With r2SCAN+rVV10, we obtain for AgGe2Te3 in Immm a bulk modulus of 61 GPa. With r2SCAN+rVV10, we obtain for BaZnSb2 in P4/nmm a net magnetic moment of 0.00 μB/atom. Calculations on the AgZn2InTe4(110) surface in I-4 with r2SCAN+rVV10 (remark: may be polar) yield a surface energy of 0.46 J/m2. Calculations on IrB3 in P6_3/mmc with r2SCAN yield a volume of 8.5 Å³/atom. With r2SCAN+rVV10, we obtain for a neutral missing barium atom in Ba4Pd3Cu in Pmm2 a change of the net moment by a vacancy of 0.00 μB. With HSE06 (with r2SCAN's spin-orbit coupling added), we obtain for Ag3CuIr4(SO4)8 in C2/m (gap: HSE06, wavelength: 589, thickness: 500) a calculated band gap with spin-orbit coupling of 2.68 eV and a calculated excess of the least direct gap over the band gap with spin-orbit coupling of 0.04 eV. Calculations on CaSi2B2O8 in P-1 with r2SCAN yield a static dielectric constant of 16.3. In the lab, CaSi2B2O8 (Pnma) shows a static permittivity of 6.74 (by parallel-plate capacitance, on a single crystal). Calculations on the Mg3Nb6O11(02-21) surface in P-3m1 with r2SCAN+rVV10 (remark: may be polar) yield a surface energy of 2.12 J/m2. Calculations on YSb3Se6 in P21/m with DD-r2SCANH with spin-orbit coupling yield a calculated band gap of 1.11 eV. With r2SCAN, we obtain for Ti3NbC4 in R-3m a formation energy of -0.91 eV/atom. Calculations on the Hf3AlN(011) surface in Cmcm with r2SCAN yield a surface energy of 2.14 J/m2. Calculations on rhombohedral Bi2Se3 with HSE06 yield a calculated least direct gap of 1.03 eV and a calculated band gap with spin-orbit coupling of 0.34 eV. As measured, Bi2Se3 (R-3m) has a band gap of 0.28 eV (tetradymite type) and a band gap of 0.27 eV (tetradymite, 298 K). With PBE0, we obtain for Mg2CdO3 in P-3m1 a band gap by PBE0 of 4.36 eV. With r2SCAN, we obtain for Y15ScAu16 in Fm-3m a shear modulus of 34 GPa and a Young's modulus of 92 GPa. Calculations on Zr5Pb3B in P63/mcm with r2SCAN yield a volume of 21.3 Å³/atom. With HSE06+D3, we obtain for HfSe2 in P-3m1 a formation energy of -1.53 eV/atom.